Simulation summary

LDA run on ZrS2, 2D form finished: frequency of the lowest Γ-point optical mode (negative values denote imaginary frequencies) = 165.8 cm-1
Stillinger-Weber (force field) run on Zn2SSe [P3m1], -1% biaxial strain in the (0001) plane finished: atomic volume = 21.1 Å³/atom
GGA-PBE run on monoclinic CrZrHf2C4 [C2/m] finished: magnetic moment per atom = 0.21 μB/atom
PET-OMAD-S (machine-learned potential) run on B1 NaI finished: atomic volume = 32.9 Å³/atom [measured: volume = 33.90 Å³/atom (diffraction)]
r²SCAN run on antifluorite Ir2P finished: C44 = 52.10 GPa, Voigt-Reuss-Hill Poisson ratio ν_VRH = 0.346, longitudinal wave velocity of the polycrystalline aggregate = 5.242 km s⁻¹, polycrystalline transverse sound velocity = 2.542 km s⁻¹, Debye temperature from elastic constants = 350.4 K
optB88-vdW run on Al3Nb3N8 [R-3m] finished: me* = 0.40 m0
MEAM (force field) run on hexagonal PtNi [P-6m2], +2.4% uniaxial strain along [0001] finished: E_strain = 5.244 meV atom⁻¹, applied uniaxial stress (σ > 0 for tension) = 5.249 GPa
GGA-PBEsol run on tetragonal NiCoFe2 [P4/mmm], -0.75% uniaxial strain along [100] finished: magnetic moment per atom = 1.78 μB/atom
rigid-ion Morse (force field) run on pyrophanite (TiMnO3) [R-3], -4.5% biaxial strain in the (0001) plane finished: E_strain = 55.84 meV atom⁻¹, direction-averaged in-plane stress σip (positive for tension) = -18.75 GPa
GGA-PBE run on CuCo2Ni [P3m1] finished: N(E) within ~0.2 eV of EF = 0.780 states/eV per atom, Fermi velocity averaged over the Fermi surface = 3.538 10⁵ m/s, spin polarisation in the vicinity of the Fermi level = -57.33 %, largest local magnetic moment (spin contribution) = 1.598 μB
GGA-PBEsol run on orthorhombic ordered Hf0.5Zr0.5O2 [Pmmn], -2% biaxial strain in the (001) plane finished: a-axis lattice constant = 3.498 angstrom, lattice constant b = 3.498 angstrom, unit cell dimension c = 10.41 angstrom, mass per unit volume = 8.704 g/cm3, nearest-neighbor distance averaged over all atoms = 2.047 angstrom, minimum first-shell distance around Hf = 2.041 angstrom
GGA-PBEsol run on Tl2BiSbSe4 [C2/m], +2% biaxial strain in the (010) plane, other dimensions held finished: E_strain = 6.546 meV atom⁻¹, direction-averaged in-plane stress σip (positive for tension) = 1.811 GPa
PET-OMAD-S+D3(BJ) (machine-learned potential) run on hexagonal ordered In0.5Ga0.5S [P63mc] finished: atomic volume = 22.3 Å³/atom
GGA-PBEsol run on orthorhombic Al5Ti3 [Pmmm] finished: atomic volume = 15.6 Å³/atom
GGA-PBE run on tetragonal Ti2CN [P4/mmm], +1.5% biaxial strain in the (100) plane finished: atomic volume = 10.1 Å³/atom
GGA-PBEsol run on rhombohedral TiMg2GeO6 [R3], +1% biaxial strain in the (0001) plane finished: calculated Eg^dir = 3.154 eV
revPBE run on ZrTiSi2 [Pmn21], -1.5% biaxial strain in the (001) plane finished: N(E) within ~0.2 eV of EF = 0.305 states/eV per atom
HSE03 run on cubic TiBaO3 [Pm-3m] finished: calculated band gap = 2.93 eV [measured: band gap = 3.41 eV (thermal gap from high-temperature equilibrium conductivity (above 600 C), conductivity minimum vs PO2)]
MACE-MPA-0 (machine-learned potential) run on cubic ordered Hf0.25Zr0.75N [Pm-3m] finished: enthalpy of formation = -1.76 eV per atom
GGA-PBEsol run on trigonal TaTiC [P3m1] finished: atomic volume = 13.1 Å³/atom
PBE+SOC run on cubic HfC [Fm-3m], on the lattice of TaC finished: N(E) within ~0.2 eV of EF = 0.119 states/eV per atom, Voigt–Reuss–Hill shear modulus = 235.0 GPa, isotropic Young's modulus in the Voigt–Reuss–Hill (VRH) scheme = 578.8 GPa, C11 = 780.4 GPa, C12 = 148.3 GPa, C44 = 192.5 GPa [measured: unstrained HfC (B1 NaCl, Fm-3m): shear modulus = 193 GPa, Young's modulus = 461 GPa (298 K), C11 = 500 GPa (298 K), C12 = 114 GPa (298 K), C44 = 180 GPa (298 K)]
SCAN run on hexagonal NiPd [P-6m2] (remark: doubtful: the cells may be in different spin or electronic states, so their differences needn't come from the stated change) finished: N(E) within ~0.2 eV of EF = 1.143 states/eV per atom, Fermi velocity averaged over the Fermi surface = 2.760 10⁵ m/s, spin polarisation in the vicinity of the Fermi level = -77.37 %, largest local magnetic moment (spin contribution) = 0.975 μB
r²SCAN run on Sb2Te2S, 2D form finished: E_vac − E_CBM = 4.23 eV
GGA-PBEsol run on orthorhombic Zr2PbBaO6 [Amm2], +2.4% biaxial strain in the (001) plane, other dimensions held finished: direction-averaged in-plane stress σip (positive for tension) = 7.770 GPa
GGA-PBE run on CsCl-type MnNi, at 4 GPa finished: magnetic moment per atom = 2.16 μB/atom
GGA-PBE run on monoclinic CrNaSe2 [C2/m] (remark: not the ground state) finished: average Se-site bond length (3 nearest neighbors) = 2.569 angstrom
MACE-MPA-0 (machine-learned potential) run on monoclinic BiPO5 [Cc] finished: enthalpy of formation = -1.62 eV per atom
r²SCAN run on tetragonal CrWO6 [P4/mmm], -3% biaxial strain in the (001) plane, other dimensions held finished: magnetic moment per atom = 0.02 μB/atom
GGA-PBE run on fcc Cu finished: C44 = 77.44 GPa [measured: C44 = 75.3 GPa (cubic, single crystal, 298 K, adiabatic)]
AM05 run on monoclinic Bi3Sb [Cm] finished: atomic volume = 34.2 Å³/atom
GGA-PBEsol run on zinc-blende CdTe [F-43m] (remark: doubtful) finished: atomic volume = 33.9 Å³/atom [measured: volume = 34.01 Å³/atom (diffraction)]
LDA run on trigonal GaIn3Se3S [P3m1] finished: calculated band gap = 0.18 eV